1. Lu4Hf3O12 (P-1): r2SCAN+rVV10 Wulff shape elongation 1.07, degree of flatness of the equilibrium particle shape 1.07, proportion of the equilibrium particle surface occupied by the dominant facet type 26 %, area-weighted mean surface energy from the Wulff construction 1.35 J/m², formation energy of a 5-nanometer particle -3.764 eV atom⁻¹, sphericity of the equilibrium crystal shape 0.859
2. Hf4N5 (I4/m), (0 0 1) slab: DFT (LDA) workfunction 3.31 eV
3. CdSc2O4 (Pnma): DFT-r2SCAN bulk modulus 165 GPa
4. Sb2OF8 (P2/c): DFT-HSE06 calculated minimum direct energy gap 4.65 eV
5. BaMo(PO4)2 (C2/m): DFT-r2SCAN average volume per atom 14.2 Å^3/atom; vs lab value: volume = 14.06 Å³/atom (diffraction)
6. Sc7W12TcO48 (P1): DFT-HSE06 calculated minimum direct energy gap 1.74 eV
7. Sc3TeSe (P2_1/m): DFT-r2SCAN maximum local magnetic moment 0.37 μB, net magnetization 0.00 T, magnitude of the spin polarization at the Fermi level 0.00 %, energetic preference for ferromagnetism over the lowest-lying alternative ordering -10 meV per magnetic atom
8. ferroelectric LiTaO3 (R3c): DFT-HSE06 calculated minimum direct energy gap 5.44 eV, calculated band gap including spin-orbit coupling 5.30 eV, density ρ 7.46 g/cm^3, E_hull (compound itself excluded from the hull) -38 meV per atom; vs lab value: smallest direct gap = 4.9 eV (298 K), band gap = 4.53 eV (powder, diffuse reflectance), density = 7.45 g/cm³ (3m, single crystal)
9. HfAu4 (Pnma): DFT-r2SCAN average volume per atom 17.8 Å^3/atom
10. ordered CdTe0.2S0.8 (I-4m2): r2SCAN+rVV10 magnetic moment per atom 0.00 μB per atom
11. Sc2NiSi3 (P6/mmm), (10-11) slab, ISPIN = 1: DFT-r2SCAN surface formation energy 1.54 J/m²
12. SO2F2 (P41212): DFT-HSE06 calculated minimum direct energy gap 8.36 eV
13. PbS (Pnma), Br on S's site: the study of a defect (r2SCAN+rVV10, against HSE06's band edges) mid-gap defect formation energy in the most favourable chemical-potential limit -0.17 eV
14. Na15AgPt8H16F64 (C2): DFT-r2SCAN density ρ 4.51 g/cm^3, E_hull (compound itself excluded from the hull) 0 meV per atom, cohesive energy (E_coh) 3.60 eV atom⁻¹
15. Dy3Cu4Sn4 (Immm), (0 1 1) slab: RPBE energy of nitrogen adsorption with the revised Perdew–Burke–Ernzerhof (RPBE) functional 0.07 eV
16. Th2Cu2Tl (Cmmm), (0 4 1) slab: DFT-r2SCAN workfunction 3.22 eV
17. MgIn2O4 (P4122): DFT-r2SCAN density ρ 6.04 g/cm^3, E_hull (compound itself excluded from the hull) 27 meV per atom, cohesive energy (E_coh) 4.69 eV atom⁻¹
18. Sc3Se (Cmcm), (023) surface: DFT-r2SCAN surface formation energy 1.13 J/m²
19. CaIrO3 (Cmcm), (131) surface: DFT-r2SCAN surface formation energy 1.58 J/m²
20. ordered GeSe0.5S0.5 (Pmc2_1), substitutional P impurity at the S site: r2SCAN+rVV10, against HSE06's band edges acceptor level position above Ev 0.09 eV, ionisation energy of the defect's deepest level with respect to the closer band edge 0.09 eV
21. Ca2Au9Zn3 (C2/c): DFT-r2SCAN G 28 GPa, E 77 GPa
22. Na3AuO (Pm-3m): DFT-r2SCAN density ρ 5.00 g/cm^3, cohesive energy (E_coh) 2.82 eV atom⁻¹
23. Li2GeOS2 (Cmc2_1): DFT-HSE06 calculated Eg 4.03 eV
24. HgAs2 (P-3m1): r2SCAN+rVV10 calculated Eg 0.23 eV
25. La2I2Br (R-3m), (0001) surface: r2SCAN+rVV10 surface formation energy 0.11 J/m²
26. GdRh3B2 (P6/mmm): r2SCAN+rVV10 maximum local magnetic moment 7.18 μB, net magnetization 1.08 T, magnitude of the spin polarization at the Fermi level 7 %, energetic preference for ferromagnetism over the lowest-lying alternative ordering 8 meV per magnetic atom; vs lab value: saturation moment per atom = 1.283 μB
27. Nb3MoRu (Cmcm): DFT-r2SCAN magnetic moment per atom 0.00 μB per atom
28. orthorhombic KSCN, (1 1 2) slab: DFT-r2SCAN surface formation energy 0.15 J/m²
29. ThRh5As2 (Immm): DFT-r2SCAN G 83 GPa, E 217 GPa
30. NiBeP (Pnma), (3 0 1) slab, ISPIN = 1: DFT-r2SCAN workfunction 4.69 eV
31. Ca3Pd6Bi5 (Immm): DFT-r2SCAN heat of formation -0.60 eV atom⁻¹
32. LiPdZn4 (Cmcm): r2SCAN+rVV10 heat of formation -0.32 eV atom⁻¹